Calculated properties

* Sc8Si (I4/mmm, no. 139): HSE06 hybrid DFT average volume per atom 23.1 A^3/atom
* MgMnCoPt (P-42m, no. 111), +1% biaxial strain in the (100) plane: MACE-MPA-0 (machine-learned potential) E_strained − E_unstrained 0.609 meV/atom, average in-plane normal stress (+ tensile, − compressive) 0.746 GPa
* beta-Co: DFT (PBEsol) density of electronic states g(E) within roughly 0.2 eV on either side of the Fermi level 1.146 states/eV per atom, ⟨vF⟩ 3.736 10⁵ m/s, spin polarisation in the vicinity of the Fermi level -73.43 %, Hill shear modulus 115.6 GPa, Young's modulus E in the Hill approximation 298.9 GPa, C11 332.0 GPa; vs expt.: Young's modulus = 199.7 GPa (β (fcc), 298 K), C11 = 225 GPa (298 K); Co (P63/mmc): shear modulus = 80 GPa (298 K)
* R-phase NiTi (P-3, no. 147), -1% uniaxial strain along [0001]: MACE-MPA-0 (machine-learned potential) average volume per atom 13.6 A^3/atom; vs expt.: unstrained NiTi (P-3): volume = 13.66 Å³/atom (diffraction)
* Sc5Pt4Sn (P4/mmm, no. 123): PET-OMat-S (machine-learned potential) heat of formation -1.08 eV per atom
* Mn2NiPd (P4/nmm, no. 129): DFT (PBEsol) (remark: not the ground state) average volume per atom 12.5 A^3/atom
* CsKHgPb (Ama2): PET-OMat-S (machine-learned potential) B0 10 GPa
* HfTa2TiO8 (P2/m, no. 10), at 2.5 GPa: r2SCAN meta-GGA magnetic moment per atom 0.16 μB/atom
* MnFe11Pt4Pd2Ni2 (I4mm, no. 107): r2SCAN meta-GGA average volume per atom 13.1 A^3/atom
* NbSnS2Se2 (P-3m1, no. 164): vdW-DF-cx density of electronic states g(E) within roughly 0.2 eV on either side of the Fermi level 0.376 states/eV per atom
* C4H14Br2CoN2O6 (P21/c): PET-OMat-S (machine-learned potential) lowest q = 0 optical phonon frequency ν_opt (minus sign if imaginary) 37.23 1/cm
* Hf4ZrS8Te2 (C2/m, no. 12): r2SCAN+D3(BJ) shortest Te–X distance (X in the first shell) 2.865 Å, maximum first-shell Te–neighbour separation r_max 2.871 Å
* W3Ge4 (I4/mmm, no. 139): PET-OMAD-S (machine-learned potential) Hill shear modulus 130.3 GPa, Young's modulus E in the Hill approximation 321.1 GPa, C11 314.2 GPa, C12 163.0 GPa, C13 124.7 GPa, C33 347.9 GPa
* Fe5IrSi2 (P-4m2, no. 115): DFT (PBEsol) D_calc 9.742 g/cc, average nearest-neighbor distance 2.413 Å, a-axis lattice constant 3.989 Å, lattice parameter c 5.653 Å, average nearest-neighbor distance at the 8-coordinate Ir site 2.489 Å
* TiWMn4 (P-3m1, no. 164): SevenNet-0 (machine-learned potential) Hill shear modulus 45.61 GPa, Young's modulus E in the Hill approximation 128.9 GPa, C11 336.0 GPa, C12 230.8 GPa, C13 204.7 GPa, C33 286.8 GPa
* Ta2SnS6 (P1, no. 1), Cm order: r2SCAN+D3(BJ) (remark: doubtful) average volume per atom 21.9 A^3/atom